DFT results

| compound | symmetry | system | method | result | experiment |
|---|---|---|---|---|---|
| EuB<sub>2</sub>S<sub>4</sub> | P2<sub>1</sub>/c | recoil-free γ-ray resonance absorption by europium-151 | r2SCAN | chemical isomer shift of europium with respect to EuF<sub>3</sub> -13.4 mm/s; quadrupolar coupling constant at the Eu nucleus -8.33 mm/s; V<sub>zz</sub>(Eu) -6.63 ×10²¹ V/m²; europium electric field gradient (EFG) asymmetry parameter 0.34 | - |
| SrGaSn | P-6m2 | - | r2SCAN | 4s orbital population per Ga atom (occupied states) 1.2; DOS-weighted average of E − E<sub>F</sub> over occupied Ga 4s states -7.26 eV; 4p orbital population per Ga atom (occupied states) 2.6; DOS-weighted average of E − E<sub>F</sub> over occupied Ga 4p states -3.01 eV; 5s orbital population per Sn atom (occupied states) 1.3; DOS-weighted average of E − E<sub>F</sub> over occupied Sn 5s states -8.28 eV | - |
| Zr6TiIn5 | P2/m | - | r2SCAN | stiffness coefficient c<sub>46</sub> 22.0 GPa | - |
| CrPd<sub>6</sub>Zn<sub>5</sub> | Cmmm | - | r2SCAN | mean Bader effective charge Q<sub>B</sub> of Cr 0.89 e; mean Bader effective charge Q<sub>B</sub> of Pd -0.52 e; mean Bader effective charge Q<sub>B</sub> of Zn 0.45 e | - |
| La2Al3 | Fdd2 | - | r2SCAN | reflectance at 450 nm 57 %; reflectance at 550 nm 60 %; reflectance at 633 nm 59 %; reflectance at 650 nm 59 % | - |
| Sr<sub>2</sub>Ca<sub>6</sub>IrAu | Fm-3m | - | r2SCAN | mean Bader effective charge Q<sub>B</sub> of Sr 0.61 e; mean Bader effective charge Q<sub>B</sub> of Ca 1.02 e; mean Bader effective charge Q<sub>B</sub> of Ir -4.29 e; mean Bader effective charge Q<sub>B</sub> of Au -3.04 e | - |
| Sr<sub>3</sub>In<sub>3</sub>Ga<sub>2</sub> | Cmcm | - | r2SCAN | V<sub>zz</sub>(Ga) 1.11 ×10²¹ V/m²; gallium electric field gradient (EFG) asymmetry parameter 0.07; magnitude of C<sub>Q</sub>(Ga) 4.58 MHz; highest-frequency Ga NQR line 2.29 MHz | - |
| TiTa<sub>5</sub>C<sub>6</sub> | C2/m | - | r2SCAN | stiffness coefficient c<sub>11</sub> 620 GPa; stiffness coefficient c<sub>12</sub> 166 GPa; stiffness coefficient c<sub>13</sub> 195 GPa; stiffness coefficient c<sub>22</sub> 620 GPa; stiffness coefficient c<sub>23</sub> 194 GPa; stiffness coefficient c<sub>33</sub> 592 GPa | - |
| C<sub>4</sub>H<sub>10</sub>N<sub>8</sub>NiS<sub>2</sub> | C2/c | - | r2SCAN+rVV10 | average volume per atom 9.5 Å³ per atom | volume 9.91 Å³/atom (295 K, diffraction) |
| Ti6RhTe2 | P-62m | - | r2SCAN | unscreened intraband plasma energy 2.83 eV; smallest principal value of unscreened ħω_p 1.66 eV; position of the lowest plasmon resonance 17.55 eV; −ε<sub>1</sub>/ε<sub>2</sub> at 633 nm 0.11; solar absorptance α<sub>s</sub> (opaque) 41 %; daylight transmission at 10 nm thickness 23 % | - |
| VMoSi | P-62m | - | r2SCAN | stiffness coefficient c<sub>11</sub> 369 GPa; stiffness coefficient c<sub>12</sub> 167 GPa; stiffness coefficient c<sub>13</sub> 167 GPa; stiffness coefficient c<sub>33</sub> 332 GPa; stiffness coefficient c<sub>44</sub> 132 GPa | - |
| CaNi<sub>3</sub>AgB | P6/mmm | - | r2SCAN | compression modulus 126 GPa | - |